We ran HSE06 on Cs2PdO2 (space group Immm) and found that its calculated smallest direct gap is 2.705 eV.

When GaCuSO (space group R3m, #160) is calculated with HSE06, the calculated smallest direct gap is 1.248 eV.

We ran HSE06 on YbSe (space group Pm-3m, #221) and found that its calculated smallest direct gap is 0.723 eV.

We ran PBEsol0 on PbZn5Se2Te4 (space group P3m1, #156) and found that its calculated smallest direct gap is 1.895 eV.

We ran PBEsol0 on C18H16N2O4 (space group P-1, #2) and found that its calculated smallest direct gap is 4.316 eV.

When CdZn4S2Se3 (space group Imm2) (-3% biaxial strain in the (100) plane) is calculated with HSE06, the calculated smallest direct gap is 2.315 eV, the hole eff. mass (directional harmonic avg.) is 0.344 mₑ, the E(ε) − E(0) is 15.42 meV/atom and the mean in-plane normal stress in the tension-positive convention is -3.623 GPa.

When PbSnS2 (space group Amm2, #38) (+2% biaxial (001) strain at constant perpendicular cell length) is calculated with HISS (remark: doubtful: the k-points may have missed a band edge, or a crossing of bands), the calculated smallest direct gap is 1.946 eV.

We ran HSE06 on ordered Cd0.6Mg0.4Se (space group Imm2, #44) and found that its calculated smallest direct gap is 2.244 eV.

We ran HSE06 on ZrHfSnSe6 (space group P3m1) and found that its calculated smallest direct gap is 1.710 eV.

We ran r²SCAN on TlGaF6 (space group R-3, #148) (-1.5% equibiaxial strain in (0001)) and found that its calculated smallest direct gap is 3.643 eV.

We ran mBJ on ordered CsMg0.5Zn0.5AgS2 (space group C222, #21) and found that its calculated smallest direct gap is 3.074 eV.

We ran HSEsol on C4H6O2 (space group Fdd2, #43) (at a pressure of 2 GPa) and found that its calculated smallest direct gap is 6.271 eV.

We ran HSE06 on MgZn2O3 (space group P3m1, #156) (+2.4% [11-20] uniaxial strain, lateral dimensions fixed) and found that its calculated smallest direct gap is 2.725 eV. Experiment gives MgZn2O3 (alloy, P63mc) a band gap of 3.99 eV (film, optical transmission).

We ran HSE06 on Tl2InBr4Cl (space group I4mm, #107) (remark: doubtful: it relaxed to a cell whose proportions differ from the given one's by over 8%) and found that its calculated smallest direct gap is 3.968 eV.

We ran TASK on LiZrRhGe (space group F-43m, #216) and found that its calculated smallest direct gap is 2.432 eV.

We ran HSE06+D3(BJ) on Ga2S3 (space group R-3m, #166) and found that its calculated smallest direct gap is 1.447 eV. Experiment gives Ga2S3 (Cc) a band gap of 3.2 eV.